VSnS2Se2 (space group P3m1), -0.8% biaxial strain in the (0001) plane by DFT-LDA => mean density of states in a window of roughly ±0.2 eV centred on E_F 0.356 states/eV per atom, spin polarisation near the Fermi level 81.38 %, maximum local spin moment 1.381 μ_B
orthorhombic NbMo (space group Cmmm), at 8 GPa by GGA-PBEsol => mean density of states in a window of roughly ±0.2 eV centred on E_F 0.600 states/eV per atom, average Fermi velocity 7.969 10⁵ m/s
orthorhombic HfW3S4O4 (space group Cmmm), -0.75% biaxial strain in the (001) plane by GGA-PBE => mean density of states in a window of roughly ±0.4 eV centred on E_F 0.414 states/eV per atom, E(ε) − E(0) 1.866 meV atom⁻¹, avg. in-plane stress (+ = tension) -2.482 GPa
hexagonal TaN (space group P-6m2), on the lattice of MoN by GGA-PBE => mean nearest-neighbour distance 2.188 Å, mean distance between the tantalum site and the 6 closest atoms 2.188 Å
Li2NbBiO6 (space group R3), +1% uniaxial strain along [0001] by DFT-LDA => hole effective mass m_h* harmonically averaged over directions 1.933 mₑ, E(ε) − E(0) 0.229 meV atom⁻¹, tension-positive uniaxial stress 1.099 GPa
rhombohedral CaCo4O8 (space group R-3m) by PET-OMat-S (machine-learned potential) => volume 11.7 Å³ per atom
orthorhombic ZrGe3O8 (space group Pmmm) by MACE-MPA-0 (machine-learned potential) => volume 10.7 Å³ per atom
α-CdSO4, -3% uniaxial strain along [001] by MACE-MPA-0 (machine-learned potential) => E(ε) − E(0) 2.175 meV atom⁻¹, tension-positive uniaxial stress -1.861 GPa
orthorhombic SnGeO4 (space group Cmmm), +3% uniaxial strain along [100] by PET-MAD-S 1.6 (machine-learned potential) => E(ε) − E(0) 10.15 meV atom⁻¹, tension-positive uniaxial stress 9.936 GPa
hexagonal MgCd2S3 (space group P63mc), at 6 GPa by r²SCAN => volume 22.5 Å³ per atom
Hf2TiNbN4 (space group Pmmm), -2% biaxial strain in the (100) plane by GGA-PBEsol => volume 10.4 Å³ per atom
monoclinic CoNbF7 (space group P21/m) by PBE+U => net magnetization 0.33 Bohr magnetons per atom
ZrSiS (space group P4/nmm), +1.6% uniaxial strain along [100] by GGA-PBE => E(ε) − E(0) 2.821 meV atom⁻¹, tension-positive uniaxial stress 3.344 GPa
GeBrI, 2D form by GGA-PBEsol (remark: doubtful) => electron affinity 4.08 eV
monoclinic Pt2PdCoSi4 (space group Pm) by revTPSS => mean density of states in a window of roughly ±0.2 eV centred on E_F 0.272 states/eV per atom
cubic NiPd (space group Pm-3m), at 1.5 GPa by r²SCAN => net magnetization 0.56 Bohr magnetons per atom
L10 CoPt (space group P4/mmm) by GGA-PBE => mean density of states in a window of roughly ±0.2 eV centred on E_F 1.069 states/eV per atom, average Fermi velocity 4.012 10⁵ m/s, spin polarisation near the Fermi level -61.89 %, maximum local spin moment 1.889 μ_B; vs experiment: ordered moment = 1.7 μB (for Co, on a powder)
GaSb-I by GGA-PBE (remark: without LO-TO splitting) => highest optical phonon frequency at Γ 210 1/cm; vs experiment: highest zone-centre phonon = 226 cm⁻¹ (by Raman scattering, on a bulk sample)
orthorhombic HfTaW2Si4 (space group Pmmm) by GGA-PBE => mean density of states in a window of roughly ±0.2 eV centred on E_F 0.488 states/eV per atom
Fe2Co4SbSi (space group R-3m) by GGA-PBE => volume 12.2 Å³ per atom
Si2GeC (space group Cm), at 16 GPa by GGA-PBE => calculated energy gap 0.00 eV
trigonal Y2InN3 (space group P-3m1) by DFT-LDA (remark: doubtful) => hole effective mass m_h* harmonically averaged over directions 0.550 mₑ
monoclinic InGaPAs (space group Cm) by GW (G0W0@PBE) => calculated energy gap 0.72 eV
Ba3ZrPb2O9 (space group P4/mmm) by r²SCAN+rVV10 (remark: doubtful: it includes the strain energy of another functional's geometry) => E_f -2.59 eV/atom
R8 Si, +0.5% uniaxial strain along [0001] by GGA-PBE => volume 18.3 Å³ per atom; vs experiment: unstrained Si (Fd-3m): volume = 20.02 Å³/atom (298 K, diffraction)
rhombohedral FePt (space group R-3m) by PET-OMat-S (machine-learned potential) => volume 14.1 Å³ per atom; vs experiment: FePt (P4/mmm): volume = 13.80 Å³/atom (diffraction)
orthorhombic BN (space group Fmm2), -1.5% biaxial strain in the (010) plane by GFN1-xTB (tight binding) => softest optical mode frequency at q = 0 (negative if unstable) 614.8 1/cm
PbO, 2D form, +2.4% uniaxial strain in its plane, at right angles to a shortest lattice vector by GGA-PBE => effective mass of electrons 0.44 mₑ
orthorhombic MgZn2O3 (space group Imm2), -1.2% uniaxial strain along [001] by GGA-PBEsol => volume 11.8 Å³ per atom
MgCdZn2O4 (space group P3m1) by SevenNet-l3i5 (machine-learned potential) => softest optical mode frequency at q = 0 (negative if unstable) 54.43 1/cm
rhombohedral LaScCr2O6 (space group R3), at 5 GPa by GGA-PBE => calculated direct band gap 1.521 eV
CuSnO2 (space group P4mm), -1% biaxial strain in the (001) plane by rev-vdW-DF2 (remark: doubtful) => mean density of states in a window of roughly ±0.2 eV centred on E_F 0.292 states/eV per atom